First-principles data

PdPtF6 [R-3], +0.5% uniaxial strain along [0001] by DFT-HSE06 (remark: doubtful: it relaxed to a cell whose proportions differ from the given one's by over 8%) -> volume 14.6 Å³/atom; vs experimental value: unstrained PdPtF6 (R-3): volume 13.11 Å³/atom (diffraction)
TiTa2W3 [Cmm2] by DFT-HSE06 -> computed band gap 0.00 eV
IrAsS [Pca2_1, No. 29] by DFT-PBEsol -> energy of formation -0.66 eV/atom
ZrCrN [P4/nmm, No. 129] by DFT-r2SCAN -> density of states within about 0.2 eV of the Fermi level 0.536 states/eV per atom
MgZn4Te5 [I-4m2] by DFT-HSE06 -> computed band gap 2.34 eV
Cd3Hg2Te5 [R3m] by Stillinger-Weber (force field) -> elastic constant C44 15.91 GPa, Poisson's ratio (Hill average) 0.318, longitudinal speed of sound in a polycrystal 3.127 km/s, transverse speed of sound in a polycrystal 1.615 km/s, elastic Debye temperature 166.4 K
Ba2Zn2SiPb [P-6m2, No. 187] by mBEEF -> density of states within about 0.2 eV of the Fermi level 0.278 states/eV per atom
tetragonal PtS, +2.25% shear deformation between [001] and [100] by revM11 -> computed band gap 6.62 eV; vs experimental value: unstrained PtS (P42/mmc): optical gap 0.8 eV (300 K, direct)